Simulation summary

In experiments on unstrained Sn (I41/amd), the volume is 27.06 Å³/atom (298 K, diffraction). With DFT (LDA), we obtain for white tin (Sn) (uniaxial strain ∥ [001]: +1%) a mean atomic volume of 26.2 A^3/atom.

Calculations on TiPbF₆ (No. 225) (uniaxial strain ∥ [001]: +3%) with DFT (LDA) (remark: doubtful) yield a Δn (ne − no) of -0.004.

Calculations on KCsSeS (No. 156) with PET-MAD-S 1.6 (machine-learned potential) yield a lowest q = 0 optical phonon frequency ν_opt (minus sign if imaginary) of 69.80 1/cm, a direction-averaged lattice contribution to the thermal conductivity at room temperature of 0.906 W/m·K, a lattice contribution to the thermal conductivity normal to the c axis at room temperature of 0.961 W/m·K, a κL,c(300 K) of 0.796 W/m·K and a mean κ_lat of the monoisotopic crystal at room temperature of 0.910 W/m·K.

With PET-OMat-S (machine-learned potential), we obtain for α-FeSi₂ (uniaxial strain ∥ [001]: -1%) a strain energy per atom of 1.563 meV/atom and an applied uniaxial stress (σ > 0 for tension) of -4.084 GPa.

With PET-MAD-S 1.6 (machine-learned potential), we obtain for CuIrHf (No. 63) ((010) plane strained biaxially by -2.25%, remaining dimensions unchanged) a lowest q = 0 optical phonon frequency ν_opt (minus sign if imaginary) of 96.38 1/cm.

Calculations on CsYS2 (R-3m) with DFT-PBEsol yield a lowest q = 0 optical phonon frequency ν_opt (minus sign if imaginary) of 63.38 1/cm, an ε∞ (isotropic average) of 5.226, an orientationally averaged refractive index in the long-wavelength limit of 2.286 and a Δn (ne − no) of -0.151.

With DFT-HSE06, we obtain for WCrV (No. 107) (remark: without LO-TO splitting) a highest phonon wavenumber at q = 0 (without LO–TO splitting) of 369 1/cm.

Calculations on ThOHI (No. 166) with rVV10 (remark: doubtful: two programs disagree under rVV10) yield a CBM effective mass of 1.91 m_0.

Calculations on Al₃BP₄ (No. 115) with DFT-PBEsol yield an isotropic shear modulus μ (Hill approximation) of 54.14 GPa, a Hill Young's modulus EH of 137.3 GPa, an elastic stiffness c11 of 175.3 GPa, an elastic stiffness c12 of 38.57 GPa and an elastic stiffness c13 of 71.65 GPa.

Calculations on ZnHg₂SeTe₂ (No. 119) with DFT-PBEsol yield an isotropic shear modulus μ (Hill approximation) of 16.49 GPa, a Hill Young's modulus EH of 44.33 GPa, an elastic stiffness c11 of 74.16 GPa, an elastic stiffness c12 of 27.32 GPa, an elastic stiffness c13 of 40.71 GPa and an elastic stiffness c33 of 60.61 GPa.

With PET-MAD-S 1.6 (machine-learned potential), we obtain for GeSi₆C (No. 156) (under biaxial strain of +1% in the (0001) plane) a strain energy per atom of 2.336 meV/atom and a mean biaxial stress (tension positive) of 2.062 GPa.

With DFT-r2SCAN, we obtain for Ta₄Ti (No. 166) (under biaxial strain of -1.2% in the (0001) plane) a lowest q = 0 optical phonon frequency ν_opt (minus sign if imaginary) of 89.72 1/cm.

With SG4, we obtain for Ge₂N₂S (No. 139) a density of states within about 0.2 eV of the Fermi energy of 0.401 states/eV per atom.

With DFT-PBEsol, we obtain for Ta4CoGe (I422) a density of states within about 0.4 eV of the Fermi energy of 0.830 states/eV per atom and a maximum phonon frequency at Γ (simulation cell) of 290.1 1/cm.

Calculations on SnK₂Cl₂I₄ (No. 12) with PBE0 yield a calculated band gap Eg of 2.43 eV.

With DFT-PBEsol, we obtain for BiNa₂KBr₆ (No. 146) (under biaxial strain of +0.8% in the (0001) plane) a strain energy per atom of 0.292 meV/atom and a mean biaxial stress (tension positive) of 0.175 GPa.